Q: What does r2SCAN+rVV10 give for cubic Dy2O3?
A: The volume is 14.8 Å³ per atom.
When it is measured, the volume is 15.01 Å³/atom (diffraction).

Q: What does optB86b-vdW give for Nb5 Si3 in I4/mcm, No. 140?
A: The volume is 16.1 Å³ per atom.
Experiment gives it a volume of 15.91 Å³/atom (diffraction).

Q: What does DFT (LDA) give for B2 TiOs in Pm-3m, No. 221?
A: The volume is 14.0 Å³ per atom.
In experiments on TiOs (Pm-3m), the volume is 14.47 Å³/atom (diffraction).

Q: What does RPBE give for V4O7 in P-1?
A: The volume is 10.5 Å³ per atom.
Experimentally, it has a volume of 10.04 Å³/atom (diffraction).

Task: estimate the DFT-PBEsol result for Eu1 O1 in Fm-3m, No. 225.
Answer: volume 15.3 Å³ per atom
Measurements on Eu1 O1 (Fm-3m) find a volume of 17.01 Å³/atom (diffraction).

Q: What does PBE0 give for Au3 Y1 in Pmmn, No. 59?
A: The volume is 19.9 Å³ per atom.

Q: What does r2SCANh give for marcasite-type RuP2 in Pnnm, No. 58?
A: The volume is 14.4 Å³ per atom.
Experiment gives it a volume of 14.42 Å³/atom (diffraction).

Task: estimate the DFT-r2SCAN result for molybdite (MoO3).
Answer: volume 13.0 Å³ per atom
Experiment gives MoO3 (Pnma) a volume of 12.69 Å³/atom (diffraction).

Q: What does PBE0 give for Rh1 Ti1 in P4/mmm, No. 123?
A: The volume is 14.6 Å³ per atom.
Measurements on it find a volume of 14.60 Å³/atom (diffraction).

Q: What does rVV10 give for 2H-SnS2 in P-3m1?
A: The volume is 23.5 Å³ per atom.

Task: estimate the vdW-DF3-opt2 result for CsCuZrS3 in Cmcm.
Answer: volume 23.4 Å³ per atom

Q: What does LAK give for zinc-blende GaSb in F-43m, No. 216?
A: The volume is 30.8 Å³ per atom.